First-principles data

Calculations on CH₄As₂O (P-42₁m) (at a pressure of 3 GPa) with r²SCAN+rVV10 yield an atomic volume of 12.8 Å3/atom.
With r2SCAN, we obtain for In2Ga2AlSb5 (C2221) (+1% biaxial strain in the (001) plane) an atomic volume of 31.8 Å3/atom.
With HSE06, we obtain for Cs₂InH₅ (P4/mmm) an atomic volume of 22.3 Å3/atom.
Calculations on HgPb₂Sn₂Te₅ (R3m) with TM yield an atomic volume of 31.3 Å3/atom.
In experiments on As (R-3m), the volume is 21.30 Å³/atom (4 K, diffraction). With rev-vdW-DF2, we obtain for arsenic (P4₂/mnm) (remark: doubtful) an atomic volume of 20.8 Å3/atom.
With MACE-MPA-0 (machine-learned potential), we obtain for Ta3FeCo7Sn (R3m) (at 12 GPa) an atomic volume of 12.3 Å3/atom.
With r²SCAN+rVV10, we obtain for W₄SeTe₇ (Pm) (+0.8% strain applied along the [100] axis) an atomic volume of 25.4 Å3/atom.
Calculations on Ti₈Rh (I4/mmm) (at a pressure of 12 GPa) with PBEsol yield an atomic volume of 14.6 Å3/atom.
Measurements on unstrained CoPt (P4/mmm) find a volume of 13.34 Å³/atom (diffraction). With PBEsol, we obtain for CoPt (P-3m1) ((0001)-plane biaxial strain: +1%) an atomic volume of 13.2 Å3/atom.
With MACE-MPA-0 (machine-learned potential), we obtain for MnPd₆In (Cmcm) an atomic volume of 16.0 Å3/atom.
With SevenNet-l3i5 (machine-learned potential), we obtain for Rb₂LiHoF₆ (Fm-3m) an atomic volume of 16.4 Å3/atom.
Calculations on Ag4SO5 (I4/m) with PBEsol yield an atomic volume of 11.6 Å3/atom.
Calculations on YGeSi (Cmcm) with MACE-MPA-0 (machine-learned potential) yield an atomic volume of 20.9 Å3/atom.
Calculations on copper germanium telluride (Cc) with PET-OMAD-S (machine-learned potential) yield an atomic volume of 26.4 Å3/atom.
Calculations on α-carbon monoxide (P2₁3) with r²SCAN+D3(BJ) yield an atomic volume of 19.9 Å3/atom.
With optB88-vdW, we obtain for Au₄CdHgBr₈ (Amm2) (remark: doubtful: it relaxed to a cell whose proportions differ from the given one's by over 8%) an atomic volume of 29.7 Å3/atom.
With r2SCAN, we obtain for CuGeSbSe (R3m) an atomic volume of 24.5 Å3/atom.
With r2SCAN, we obtain for Ba₂GaNbO₆ (P4/mmm) (-0.8% strain applied along the [100] axis) an atomic volume of 13.2 Å3/atom.
Calculations on LaIr₂Zn₂ (I4/mmm) with PBEsol yield an atomic volume of 18.1 Å3/atom.
Calculations on TaAg₃ (P4/nmm) with r2SCAN yield an atomic volume of 17.4 Å3/atom.
With PBEsol, we obtain for TiVGe₄ (F222) ((001)-plane biaxial strain: +1.6%) an atomic volume of 15.2 Å3/atom.
Calculations on MoPtTi (Cmmm) with HISS+SOC yield an atomic volume of 15.2 Å3/atom.
When unstrained LaCuO2 (R-3m) is measured, the volume is 18.10 Å³/atom (diffraction). Calculations on delafossite LaCuO₂ ((10-10)-plane biaxial strain: +0.8%) with PBEsol yield an atomic volume of 17.8 Å3/atom.
With AM05, we obtain for Hf₆CuGa₂ (P-62m) an atomic volume of 18.8 Å3/atom.